DFT-r2SCAN run on Sn2Si4CGe5 in P1, triclinic, +1.5% [001]/[010] shear strain finished: E_strain = 0.838 meV/atom, stress in shear = 0.845 GPa
MACE-MPA-0 (machine-learned potential) run on CsKO in F-43m, -0.8% biaxial strain in the (111) plane finished: volume = 29.0 Å³/atom
DFT-PBE run on Ni4PdPr3Si in Imma, orthorhombic finished: E_f = -0.49 eV atom⁻¹
DFT-PBE run on TaBiCa3O7 in I4mm, tetragonal finished: volume = 17.5 Å³/atom
RPBE run on Sc2BiLaO6 in R32, rhombohedral finished: volume = 13.9 Å³/atom
DFT (LDA) run on GeSi3 in P3m1, trigonal, +3% (0001) biaxial strain, out-of-plane dimension fixed (remark: doubtful: the gap is so narrow that the bands may be inverted) finished: electron effective mass m* = 0.11 m₀
revPBE run on zinc-blende BP in F-43m, cubic finished: volume = 12.0 Å³/atom [expt.: volume 11.68 Å³/atom (diffraction)]
DFT-PBEsol run on Li9P2N in R-3m, rhombohedral, (10-10) in-plane biaxial strain of -1.5% finished: softest optical mode frequency at q = 0 (negative if unstable) = -101.5 cm⁻¹, average ε∞ = 5.741, mean long-wavelength refractive index = 2.396
DFT-PBE run on TiHfSi4 in Amm2, orthorhombic, (001) in-plane biaxial strain of -1.5% finished: D(E) averaged from about 0.2 eV below to about 0.2 eV above EF = 0.230 states/eV per atom, E_strain = 6.839 meV/atom, avg. in-plane stress (+ = tension) = -4.788 GPa
DFT-PBEsol run on TiZrO4 in I-4m2, tetragonal finished: a-axis length = 3.887 Å, cell parameter along the c axis = 10.14 Å, crystallographic density Dx = 4.400 g/cm³, average nearest-neighbour interatomic distance = 1.980 Å, shortest O nearest-neighbour distance = 1.966 Å, longest O bond length in the first coordination shell = 2.170 Å [expt.: TiZrO4 (orthorhombic, Pbcn): density 5.15 g/cm³ (theoretical density from unit cell)]
PW91 run on TaAs in F-43m, cubic (remark: doubtful: it includes the strain energy of another functional's geometry) finished: relative energy vs. the I41md polymorph = 1031 meV/atom
DFT-r2SCAN run on Sn2CS in P63/mmc, hexagonal finished: E_f = 0.52 eV atom⁻¹